Computed values

Co$_{6}$TiSiGe$_{5}$ (P6mm), -1.5% axial strain in the [0001] direction by DFT (LDA) -> calculated band gap 0.0 eV
orthorhombic ReMo₂NbS₈ (Imm2, orthorhombic) by PBE+D3(BJ) -> longest distance from S to its first shell of neighbours 2.446 Å
ordered GeS$_{0.5}$Se$_{0.5}$ (P2$_{1}$/m) by PW91 -> mean electron mass 0.26 electron masses
Ni$_{2}$RuCuAl$_{2}$ (P$\bar{4}$m2) by SevenNet-l3i5 (machine-learned potential) -> volume 15 Å³ per atom
Pb2SnTiO6 (P4mm), -1% biaxial strain in the (001) plane by MACE-MPA-0 (machine-learned potential) -> energy relative to the unstrained cell 0.942 meV/atom, mean in-plane stress, positive in tension -0.425 GPa
ordered Sn$_{0.375}$Ge$_{0.375}$Si$_{0.25}$ (P3m1), +1% biaxial strain parallel to (11$\bar{2}$0) by SevenNet-0 (machine-learned potential) -> volume 28 Å³ per atom
fct CoPt by EAM (force field) -> volume 13 Å³ per atom [expt.: volume 13.34 Å³/atom (diffraction)]
alpha-Ta2C (P-3m1), +2% biaxial strain in the (0001) plane by WC -> density of states within about 0.2 eV of the Fermi level 0.251 states/eV per atom, mean Fermi velocity 3.977 10⁵ m/s
MnGeS$_{2}$ (C2/m) by DFT-PBE -> shortest distance from Ge to its first shell of neighbours 2.713 Å, longest distance from Ge to its first shell of neighbours 2.716 Å
CoCu (P6$_{3}$/mmc) by DFT (r2SCAN) -> net moment 0.9 μB per atom
ilmenite-type LiNbO$_{3}$ (R$\bar{3}$), pressure: 12 GPa by GW (G₀W₀@PBE) -> calculated band gap 5.6 eV [expt.: LiNbO3 (trigonal, R3c) at ambient pressure: band gap 4.2 eV (single crystal)]
ordered Cd$_{0.5}$Zn$_{0.5}$O (P3m1), (0001) in-plane biaxial strain of +2.25%, no out-of-plane cell relaxation by PET-OMat-S (machine-learned potential) -> lowest optical phonon at the zone centre (negative if imaginary) 78.52 cm⁻¹
NaLiSe (F$\bar{4}$3m), -0.75% biaxial strain parallel to (001) by GLLB-SC -> hole mass (harmonic mean over directions) 0.899 m_e
Ti$_{6}$AlSiC$_{4}$ (P$\bar{6}$m2), -2.25% biaxial strain parallel to (0001) by DFT-PBEsol -> lattice constant a 2.980 Å, lattice constant c 18.25 Å, density 4.618 g/cm³, mean distance to the nearest neighbour 2.183 Å, shortest distance from Al to its first shell of neighbours 2.860 Å, longest distance from Al to its first shell of neighbours 2.980 Å [expt.: unstrained Ti3Si0.5Al0.5C2 (alloy, P63/mmc): density 4.35 g/cm³ (polycrystal, 298 K)]
Y$_{3}$InN$_{4}$ (Pm$\bar{3}$m) by r2SCAN0 -> calculated band gap 1.3 eV
Fe$_{3}$Co$_{2}$ (Fmmm) by DFT-PBEsol (remark: doubtful) -> density of states within about 0.2 eV of the Fermi level 1.178 states/eV per atom
YZn$_{2}$ (P6$_{3}$/mmc) by DFT-PBEsol -> volume 18 Å³ per atom
Ti3V2CN4 (R3m), +3.6% shear strain between [0001] and [1-100] by DFT-PBE -> density of states within about 0.2 eV of the Fermi level 0.483 states/eV per atom
Fe$_{2}$Co$_{3}$Ni$_{3}$ (P4mm) by DFT-PBEsol -> net moment 1.5 μB per atom
Sn$_{2}$Ge$_{5}$S$_{7}$ (C2/m) by PET-OMAD-S (machine-learned potential) -> energy of formation -0.3 eV per atom
In4NPAs2 (R3m) by GFN1-xTB (tight binding) -> volume 25 Å³ per atom
VAsBr, atomically thin sheet by MS2 (remark: doubtful) -> electron affinity 3.8 eV
Hf3Sn3N8 (P-6) by PET-OMAD-S (machine-learned potential) (remark: without LO-TO splitting) -> top optical phonon 793 cm⁻¹
Ag$_{2}$Mg$_{2}$CO (R3m) by DFT-PBE -> volume 15 Å³ per atom
orthorhombic perovskite BaTiO$_{3}$, (001) in-plane biaxial strain of +2.4%, no out-of-plane cell relaxation by PBE0 -> calculated smallest direct gap 4.896 eV [expt.: unstrained BaTiO3 (P4mm): smallest direct gap 3.05 eV (298 K, optical absorption)]
hexagonal MoHfSe₄ (P6̄m2, hexagonal), at 6 GPa by vdW-DF -> density of states at the Fermi level 0.150 states/eV per atom
LaCoPS (P4/nmm) by MACE-MPA-0 (machine-learned potential) (remark: without LO-TO splitting) -> top optical phonon 323 cm⁻¹
CdSnS$_{2}$ (R3m) by GW (G₀W₀@PBE) -> calculated band gap 1.2 eV
SnSi$_{5}$ (P$\bar{3}$m1), lattice parameters set to GeSi$_{5}$ values by SCAN -> density of states within about 0.4 eV of the Fermi level 0.083 states/eV per atom
Ge$_{3}$HfO$_{8}$ (Immm), -1.5% axial strain in the [010] direction by DFT-PBEsol -> mean electron mass 0.27 electron masses
vacancy-ordered double perovskite Cs2SnCl6 (Fm-3m) by PET-MAD-S 1.6 (machine-learned potential) (remark: without LO-TO splitting) -> top optical phonon 293 cm⁻¹ [expt.: highest zone-centre phonon 308 cm⁻¹ (vacancy-ordered double perovskite, powder, Raman spectroscopy)]
CuZnO$_{2}$ (P3m1) by DFT-PBE -> density 5.571 g/cm³, mean distance to the nearest neighbour 1.974 Å, lattice constant a 3.229 Å, lattice constant c 15.94 Å, mean distance from the Cu site to its 4 nearest neighbours 1.977 Å